Q: What does r2SCAN meta-GGA give for Hf2TiNbGa2 (P-4m2)?
A: The E_form is -0.45 eV atom⁻¹.

Task: estimate the r2SCAN+U+rVV10 result for MoF6 (Pnma).
Answer: E_form -2.56 eV atom⁻¹

Task: estimate the r2SCAN meta-GGA result for Sc3Sn4B (P1).
Answer: mean atomic volume 21.0 Å³/atom

Task: estimate the r2SCAN meta-GGA result for Fe2AsSe3 (Pm).
Answer: calculated density 7.12 g cm⁻³, energy above the lowest-energy combination of other phases 85 meV/atom, atomization energy per atom 3.55 eV atom⁻¹ and DOS(EF) 0.06 per eV per atom

Task: estimate the r2SCAN meta-GGA result for Sr3Ni8B8 (P-1).
Answer: calculated density 5.30 g cm⁻³, energy above the lowest-energy combination of other phases 45 meV/atom, atomization energy per atom 5.20 eV atom⁻¹ and DOS(EF) 0.34 per eV per atom

Q: What does BEEF-vdW give for YPt (Cmcm) (compare: elements)?
A: The formation energy calculated with the BEEF-vdW functional is -1.257 eV atom⁻¹ and the BEEF-vdW ensemble spread in E_form is 0.195 eV atom⁻¹.
When YPt (Pnma) is measured, the formation enthalpy is -208 kJ/mol, or -1.078 eV/atom (powder, direct synthesis calorimetry at 1473 K).

Q: What does r2SCAN meta-GGA give for Sr3Nb5O15 (P4/mbm)?
A: The mean atomic volume is 13.3 Å³/atom.

Q: What does PBEsol+DMFT at 600 K with U = 7.9 eV and a fixed double counting, paramagnetic give for Ti5Co2Pd13 (C2/m) (u: 7.9, double counting: fixed, bands: pbesol, kelvin: 600)?
A: The calculated paramagnetic-phase band gap from dynamical mean-field theory is 0.0 eV, the DMFT mass enhancement is 1.73, the Sommerfeld constant per formula unit calculated within DMFT is 40.4 mJ/(mol K²), the maximum persistent local magnetic moment along one axis in the paramagnetic state (DMFT) is 0.63 Bohr magnetons and the largest DMFT instantaneous local moment m_inst along the spin quantisation axis is 1.66 Bohr magnetons.

Task: estimate the r2SCAN meta-GGA result for LiFe3Co3AsP3 (P-6m2).
Answer: maximum atomic magnetic moment μ_max 2.30 Bohr magnetons, μ_0M_s 0.00 T, unsigned degree of spin polarisation at EF 0.00 % and lowest energy among non-FM spin configurations, referenced to FM -77 meV per magnetic atom

Task: estimate the r2SCAN+U result for CrNb2O6 (P42/mnm).
Answer: mean atomic volume 11.2 Å³/atom

Q: What does the RPA on formation and cohesion (on r2SCAN's orbitals) give for Ba2LaSc2AlO8 (Pmc21)?
A: The E_f (RPA) is -3.53 eV atom⁻¹.

Q: What does diffusion Monte Carlo on cohesion (with LDA's fixed nodes) give for Ca3O2Br2 (C2/m)?
A: The cohesive energy E_coh from diffusion quantum Monte Carlo is 4.76 eV atom⁻¹.